Simulation summary

formula  space group  expt.  theory  volume [A^3/atom]
monoclinic Bi3Sb2Te2  C2/m  -  r²SCAN+rVV10  34.8
orthorhombic In2V2O7 (indium vanadium oxide)  Pnma  -  r²SCAN+U+rVV10  10.8
TaMo  Cmmm  -  r²SCAN  16.7
OsAsP  P2/m  -  r²SCAN+rVV10  15.8
monoclinic Ge5Te6  C2/m  -  r²SCAN  31.0
monoclinic ordered Sc0.25Al0.75N  Cm  -  r²SCAN  11.3
AlSiO3  P-31m  -  r²SCAN+rVV10  10.7
orthorhombic Sr2Pt2Cu intermetallic  Immm  -  r²SCAN  22.7
cubic BAs  -  volume 13.63 Å³/atom (diffraction)  r²SCANh  13.6
CdCN2  R-3m  volume 13.10 Å³/atom (diffraction)  r²SCAN  13.4
rhombohedral Mg4Pt2Ag intermetallic  R-3m  -  r²SCAN  18.0
cubic AuSb (gold antimonide)  Fm-3m  -  r²SCAN  23.1
tetragonal Ag2CdSiSe4  I-42m  -  r²SCAN  25.7
galenobismutite (PbBi2S4)  -  volume 24.86 Å³/atom (diffraction)  r²SCAN+rVV10  25.0
InAl2F9  P-3c1  -  r²SCAN  11.8
orthorhombic TlSn3Te4 (thallium tin telluride)  Cmmm  -  r²SCAN+rVV10  31.7
orthorhombic ScTc intermetallic  Pmma  -  r²SCAN  17.1
cubic Fe3Ir intermetallic  Fm-3m  -  r²SCAN  12.7
orthorhombic CsDyCdTe3 (cesium dysprosium cadmium telluride)  Cmcm  -  r²SCAN+rVV10  36.8
cubic Cs2NaMoBr6 (cesium sodium molybdenum bromide)  Fm-3m  -  r²SCAN+U+rVV10  32.7
orthorhombic Pb2PtO4 (lead platinum oxide)  Pbam  volume 16.30 Å³/atom (diffraction)  r²SCANh  16.5
CaCdSe2  P-4m2  -  r²SCAN+rVV10  31.5
orthorhombic SrGaO(BO3)  Ccc2  SrGaO(BO3) (Pccn): volume 14.18 Å³/atom (diffraction)  r²SCAN  14.8
monoclinic U2V2O11 (uranium vanadium oxide)  P2_1/c  volume 15.70 Å³/atom (diffraction)  r²SCAN  16.1